{"compound": "gallium aluminum oxide (Ga3AlO6)", "space_group": "Cm, no. 8", "system": "(001)-plane biaxial strain: +3%", "method": "DFT-PBEsol", "theoretical E_g [eV]": 2.25, "measured": "Al0.5Ga1.5O3 (alloy, monoclinic beta, C2/m): band gap 5.15 eV (film, XPS energy loss onset)"}
{"compound": "SnMoTe4", "space_group": "P2/m", "method": "SCAN", "theoretical E_g [eV]": 0.00}
{"compound": "sodium iron tin oxide (NaFeSn2O6)", "space_group": "C2/c, no. 15", "system": "ferromagnetically ordered", "method": "DFT-PBEsol", "theoretical E_g [eV]": 0.46}
{"compound": "HfO2", "space_group": "P42/nmc", "method": "DFT-PBEsol", "theoretical E_g [eV]": 4.53, "measured": "HfO2 (phase not stated): band gap 6.0 eV (gate dielectric)"}
{"compound": "GeO2Sn", "space_group": "Cm, no. 8", "method": "DFT (LDA)", "theoretical E_g [eV]": 1.33}
{"compound": "1T-tin diselenide", "space_group": "P-3m1, no. 164", "system": "[1-100] axis strained uniaxially by +1.5%", "method": "GW (G0W0@PBE)", "theoretical E_g [eV]": 0.62, "measured": "SnSe2 (P-3m1): band gap 1.0 eV (n-type)"}
{"compound": "hafnium titanium molybdenum nitride (Hf2Ti3MoN6)", "space_group": "Cm, no. 8", "method": "DFT-PBE", "theoretical E_g [eV]": 0.00}
{"compound": "Ti2Ta2Ru5Al intermetallic", "space_group": "Amm2, no. 38", "system": "[001] axis strained by +2%, remaining dimensions unchanged", "method": "DFT-r2SCAN", "theoretical E_g [eV]": 0.00}
{"compound": "scandium gallium nitride (Sc2GaN3)", "space_group": "C2/c, no. 15", "method": "DFT-PBE", "theoretical E_g [eV]": 0.98}
{"compound": "cobalt nickel silicide (CoNiSi4)", "space_group": "R-3m, no. 166", "method": "revPBE", "theoretical E_g [eV]": 0.00}
{"compound": "PtS2Se2Zr", "system": "free-standing 2D crystal, in-plane strain: +1.6%, biaxial", "method": "DFT-PBEsol", "theoretical E_g [eV]": 0.73}
{"compound": "Rb8SnGeS8", "space_group": "F-43m", "method": "DFT-PBEsol", "theoretical E_g [eV]": 2.04}
{"compound": "AlBN4Y2", "space_group": "Cm, no. 8", "method": "DFT-r2SCAN", "theoretical E_g [eV]": 2.17}
{"compound": "hafnium niobium carbide (HfNb2C3)", "space_group": "C2/m, no. 12", "method": "LDA (VWN)", "theoretical E_g [eV]": 0.00}
{"compound": "Sn3Al intermetallic", "space_group": "P4/mmm, no. 123", "system": "cell parameters taken from In3Al", "method": "DFT-r2SCAN", "theoretical E_g [eV]": 0.00}
{"compound": "barium yttrium gallium sulfide (Ba2YGaS5)", "space_group": "Cmc21, no. 36", "system": "(010)-plane biaxial strain: -0.5%", "method": "DFT-HSE06", "theoretical E_g [eV]": 2.75}